Simulation summary

formula; space group; system; method; remark; result; experiment
MgZn2S3; Imm2; (010) face, film thickness 11.6 Å; DFT (LDA); -; calculated minimum direct band gap 2.439 eV; -
SnHfNb2S8; P2/m; -; r²SCAN+D3(BJ); -; "a 6.252 Å; length of lattice vector b 3.507 Å; lattice constant c 11.65 Å"; -
Sc6As2S; C2/m; -; SevenNet-l3i5 (machine-learned potential); -; ΔH_f -1.07 eV/atom; -
NbMoSi2C4; P3m1; Sb substituting for Si (site 1 of 2), 1 in 8; rev-vdW-DF2; -; density of states within about 0.4 eV of the Fermi energy 0.478 states/eV per atom; -
TiIrPdCu; F-43m; -; HSEsol; -; density of states within about 0.4 eV of the Fermi energy 0.268 states/eV per atom; -
K2SrSnCl6; R3; Na_K (site 2 of 2), 1 in every 6 substituted; DFT-PBEsol; -; "a 7.514 Å; lattice constant c 19.00 Å; average distance from the dopant site to its 6 nearest neighbors 2.891 Å; per-atom volume change ΔV/V_0 -2.140 %"; -
Al2NP; P3m1; neutral N vacancy (site 1 of 2), 32-atom cell; r²SCAN+D3(BJ); doubtful; total spin moment per cell 0.998 μ_B; -
Cu2MnSiS4; I-42m; (100) face, film thickness 10.6 Å; DFT-PBEsol; -; γ_surf 0.93 J/m2; -
LaAuAs; P3m1; neutral C interstitial, 27-atom cell, from the pure elements; hybrid DFT (HSE06); doubtful: it includes the strain energy of another functional's geometry; E_form 2.36 eV; -
Ca6Pt5Au; Immm; -; MACE-MPA-0 (machine-learned potential); -; ΔH_f -0.87 eV/atom; -
AcFBrI; -; O_F in a sheet, 1 in every 9 substituted; SOGGA; doubtful: it includes the strain energy of another functional's geometry; energy of substitution 2.83 eV; -
MgZr2N3; Pnma; Cd_Mg, 1 in every 8 substituted; hybrid DFT (HSE06); -; energy of substitution 3.38 eV; -
SrMoO4; P21/c; (001) surface, 7.0 Å film; HISS; -; calculated minimum direct band gap 6.353 eV; -
In4BiSb3; I4mm; -; MACE-MPA-0 (machine-learned potential); -; volume 31.3 A^3/atom; -
pyrite-type ruthenium dioxide; -; Pt_Ru, 1 in every 8 substituted; PET-MAD-S 1.6 (machine-learned potential); -; energy of substitution 1.73 eV; -
Ga8PAs7; R3; Al substituting for Ga (site 2 of 4), 1 in 16; DFT (r2SCAN); -; energy of substitution -0.31 eV; -
Na2GaI3; Immm; S substituting for I (site 2 of 2), 1 in 27; DFT (r2SCAN); -; energy of substitution 1.29 eV; -
Ca2Ru3O8; P1; P_O (site 7 of 8), 1 in every 16 substituted; TM; doubtful: it includes the strain energy of another functional's geometry; energy of substitution 2.98 eV; -
CaNiSb2; P4/nmm; V_Ca^×, 32-atom cell, μ_i = μ_i(pure element); BLYP; doubtful: it includes the strain energy of another functional's geometry; E_form 2.43 eV; -
Ir3Cu2; R-3m; (10-11) face, film thickness 6.9 Å; BEEF-vdW; -; density of states within about 0.2 eV of the Fermi energy 1.128 states/eV per atom; -
CsRb2Ag3As2; R-3m; V_As^×, 32-atom supercell; r²SCAN0; doubtful; "calculated largest gap near E_F 1.308 eV; total spin moment per cell 1 μ_B"; -
Ti3TaMn2; -; (101)-oriented slab, slab thickness of about 11 Å, indexed in the ordered cell, Mn atoms nearest the surface replaced with Cu; hybrid DFT (HSE06); -; density of states within about 0.2 eV of the Fermi energy 0.623 states/eV per atom; -
Ni8Sn2Sb; Immm; (001) face, film thickness 10.9 Å; DFT-PBEsol; -; γ_surf 2.06 J/m2; -
KRhTe2; R3m; (11-20) face, film thickness 10.2 Å; MVS; -; ionisation energy 3.63 eV; -
KBiS2 (potassium bismuth sulfide); P-3m1; (10-10) face, film thickness 3.5 Å; DFT-PBEsol; -; calculated band gap E_g 0.00 eV; bulk KBiS2 (R-3m): band gap = 1.55 eV (powder, diffuse reflectance)
SiO2 (silica); -; (10-11)-oriented slab, ~14 Å thick, outermost O replaced by S; DFT (r2SCAN); -; electron affinity 5.08 eV; -
AlB2P2As; I-4m2; -; DFT (r2SCAN); -; hole effective mass (harmonic mean over directions) 0.286 mₑ; -
La4AgAl; P4/mmm; V_La^× (next to 1 Ag, 4 Al and 9 La), 24-atom cell, μ_i = μ_i(pure element); DFT-PBEsol; -; E_form 0.84 eV; -
Al3GaSb2As2; Amm2; -; DFT-PBEsol; -; "hole effective mass (harmonic mean over directions) 0.196 mₑ; highest zone-center phonon frequency of the computed cell 360.4 1/cm; ΔH_mix relative to Al2SbAs (Cmmm) and Ga2SbAs (Cmmm) 4.360 meV atom⁻¹"; -
Pd13Al9; P-3m1; Au_Pd (site 1 of 4), 1 in every 26 substituted; SCAN+rVV10; -; density of states within about 0.4 eV of the Fermi energy 0.289 states/eV per atom; -
CrPd3Au2; P2/m; -; DFT (LDA); -; "density of states within about 0.4 eV of the Fermi energy 0.889 states/eV per atom; largest atomic spin magnetic moment 3.067 μ_B"; -
ZnHfN2; I-42d; -; MACE-MPA-0 (machine-learned potential); without LO-TO splitting; highest Γ-point phonon frequency 652 1/cm; -